First-principles data

We ran rigid-ion Morse (force field) on SrCaSc4O8 (space group F-43m) (+2.25% biaxial strain in the (110) plane, other dimensions held) and found that its lowest optical phonon at the zone centre (negative if imaginary) is 141.9 cm⁻¹.
When InBiTa2O8 (space group P-1) is calculated with DFT (r2SCAN), the highest zone-centre vibration of the computed cell is 871.9 cm⁻¹.
We ran DFT (PBEsol) on the hafnium zirconium vanadium silicide HfZrV2Si2 (space group I4mm, no. 107) and found that its lowest optical phonon at the zone centre (negative if imaginary) is 132.2 cm⁻¹.
When yttrium scandate (YScO3) (space group P21/m, no. 11) is calculated with PET-OMat-S (machine-learned potential), the volume is 14 Å³ per atom.
When sodium hexafluorozirconate (Na2ZrF6) (space group P-62m, no. 189) is calculated with DFT (r2SCAN), the lattice constant a is 5.823 Å, the lattice constant c is 3.431 Å, the density is 4.139 g/cm³ and the mean distance to the nearest neighbour is 2.163 Å.
When C2MgN2S2 (space group P21/c) (on the lattice of C2HgN2S2) is calculated with r2SCAN+D3(BJ), the mean distance to the nearest neighbour is 1.441 Å and the mean distance from the Mg site to its 2 nearest neighbours is 2.111 Å.
When intermetallic Ti2TaMo3 (space group P2/m, no. 10) is calculated with DFT (PBEsol), the bulk modulus is 206 GPa.
When InGa3Te3S (space group P3m1) is calculated with PBEsol+D3(BJ), the mean electron effective mass is 0.11 electron masses.
When Mg3ZnSeTe3 (space group Pmm2, no. 25) is calculated with DFT (PBEsol), the volume is 30 Å³ per atom.
When the magnesium zinc sulfide MgZnS2 (space group R3m, no. 160) is calculated with AFQMC, the cohesive energy is 3.592 eV/atom.
We ran PET-OMAD-S (machine-learned potential) on the hafnium zirconium carbide Hf3ZrC4 (space group Pmmm, no. 47) and found that its shear modulus (Hill average) is 153.6 GPa, its Young's modulus (Hill average) is 374.9 GPa, its Poisson's ratio (Hill average) is 0.220, its longitudinal speed of sound in a polycrystal is 6.149 km/s, its transverse speed of sound in a polycrystal is 3.683 km/s and its elastic Debye temperature is 524.6 K.
We ran DFT (PBEsol) on K4TeSe (space group P4/mmm, no. 123) (using the Rb4TeSe cell parameters) and found that its lowest optical phonon at the zone centre (negative if imaginary) is 51.62 cm⁻¹.
When intermetallic NiPt2Rh (space group P4/mmm, no. 123) is calculated with DFT (PBEsol), the volume is 14 Å³ per atom.
When CuRb4KO2Se (space group P4/mmm, no. 123) is calculated with DFT (PBEsol) (remark: doubtful), the mean electronic relative permittivity is 3.383 and the long-wavelength refractive index (mean over directions) is 1.839.
We ran DFT (PBEsol) on 15R-zinc sulfide and found that its lowest optical phonon at the zone centre (negative if imaginary) is 48.22 cm⁻¹, its mean lattice thermal conductivity at 300 K is 35.14 W/(m K), its lattice thermal conductivity across the c axis at 300 K is 35.88 W/(m K) and its mean lattice thermal conductivity at 300 K with a single isotope of each element is 39.84 W/(m K). Experimentally, ZnS (wurtzite, P63mc) has a thermal conductivity of 27 W/(m K) (in the basal plane). Experimentally, ZnS (zincblende, F-43m) has a thermal conductivity of 26.4 W/(m K) (273 K, mineral).
We ran DFT (r2SCAN) on Hf4ZrCu (space group P4/mmm) and found that its resistivity from phonons at 300 K (in the basal plane) is 56.59 μΩ cm, its resistivity from phonons at 300 K (along c) is 87.94 μΩ cm, its electron-phonon coupling constant λ is 0.761 and its electrons' mean free path at 300 K is 2.396 nm.
When intermetallic TiPdNiSn (space group F-43m, no. 216) is calculated with M06-SX, the volume is 15 Å³ per atom.
We ran DFT (r2SCAN) on Sr3SeTe2 (space group P-3m1, no. 164) (using the Ba3SeTe2 cell parameters) and found that its mean distance to the nearest neighbour is 3.441 Å and its mean distance from the Sr site to its 6 nearest neighbours is 3.461 Å.
When the potassium sodium hafnium fluoride KNaHfF6 (space group P312, no. 149) is calculated with SevenNet-0 (machine-learned potential), the bulk modulus is 21 GPa.
We ran PET-OMat-S (machine-learned potential) on copper gallium oxide (CuGaO2) (space group I-42d, no. 122) (remark: without LO-TO splitting) and found that its highest zone-center phonon frequency is 619 cm⁻¹. Measurements on CuGaO2 (rhombohedral delafossite, R-3m) find a highest zone-centre phonon of 729 cm⁻¹ (Raman spectroscopy).
We ran DFT (PBEsol) on Hf3Ta2NbC6 (space group P-3m1) and found that its bulk modulus is 293 GPa.
When intermetallic Nb6Mn4CoPd (space group I4/mmm, no. 139) is calculated with DFT (PBEsol), the net magnetic moment is 0.1 μB per atom.
We ran DFT (PBEsol) on Ru2BaS4O2 (space group C2, no. 5) (using the CaRu2S4O2 cell parameters) and found that its lowest optical phonon at the zone centre (negative if imaginary) is 27.22 cm⁻¹.
We ran r2SCAN+rVV10 on ZrRuNiMg (space group F-43m) and found that its formation energy is -0.3 eV per atom.